DFT results

α-Bi2O3 (P21/c), +1.6% biaxial strain in the (001) plane, other dimensions held by B3LYP => calculated Eg^dir 4.094 eV; vs expt.: unstrained Bi2O3 (β, tetragonal, P-421c): band gap = 2.58 eV
LaAuGa2Al4 (P4/mmm, No. 123) by hybrid DFT (HSE06) => wavenumber of the lowest-lying optical phonon at the Brillouin zone centre (negative if imaginary) 65.73 cm-1
Mg2SiO4 (Imma, No. 74) by DFT-PBEsol => cell volume per atom 9.7 Å³ per atom; vs expt.: Mg2SiO4 (Pnma): volume = 10.37 Å³/atom (295 K, diffraction)
ordered Cd0.5Hg0.5Se (P4/mmm, No. 123) by WC => DOS within ~0.2 eV of EF 0.325 states/eV per atom, mean carrier speed at the Fermi energy 5.496 10⁵ m/s
CdHg2ZnTe4 (P-4m2), -2% biaxial strain in the (110) plane by r2SCAN+rVV10+SOC => strain energy Es 3.825 meV/atom, average in-plane stress (σxx + σyy)/2 (tensile > 0) -0.952 GPa
Sr4BaTe5 (I4/mmm) by hybrid DFT (HSE06) => calculated band gap 2.39 eV
Hf4InAl (P-6m2) by MACE-MPA-0 (machine-learned potential) => elastic tensor component C44 57.95 GPa, Hill-averaged Poisson ratio 0.302, isotropic aggregate VP 4.045 km/s, transverse sound velocity vt of the polycrystalline aggregate 2.156 km/s, θD from the mean sound velocity 260.9 K
ordered Mg0.8Zn0.2O (Immm, No. 71) by TM => electron band mass 0.33 m₀
H2P2ZrO6 (P-3m1, No. 164) by SevenNet-l3i5+D3(BJ) (machine-learned potential) => formation energy -2.13 eV atom⁻¹
Heusler MnCo2Si (Fm-3m, No. 225), biaxially strained by +4.5% in the (110) plane, cell otherwise fixed by DFT-PBEsol => wavenumber of the lowest-lying optical phonon at the Brillouin zone centre (negative if imaginary) 212.7 cm-1
Fr2RhF5 (P4/mmm, No. 123), (001) plane strained biaxially by -1% by DFT-PBEsol => total magnetic moment per atom 0.02 Bohr magnetons per atom
InMnGaF6 (P312), -1.5% biaxial strain in the (0001) plane by AM05 => cell volume per atom 16.7 Å³ per atom
ordered CrS1.5Se0.5 (P3m1, No. 156), at a pressure of 4 GPa by LDA+U => wavenumber of the lowest-lying optical phonon at the Brillouin zone centre (negative if imaginary) 45.88 cm-1
Sr3PN (Cm, No. 8) by r2SCAN+D4 => calculated band gap 0.95 eV
IrIn6 (P4/mmm), at 3 GPa by DFT (r2SCAN) => ΔV/V0 -4.391 %
Hf2Au3Li (P4mm, No. 99), using the Hf2Au3Cu cell parameters by DFT-PBEsol => ρ0λ along c 43.83 10⁻¹⁶ Ω m²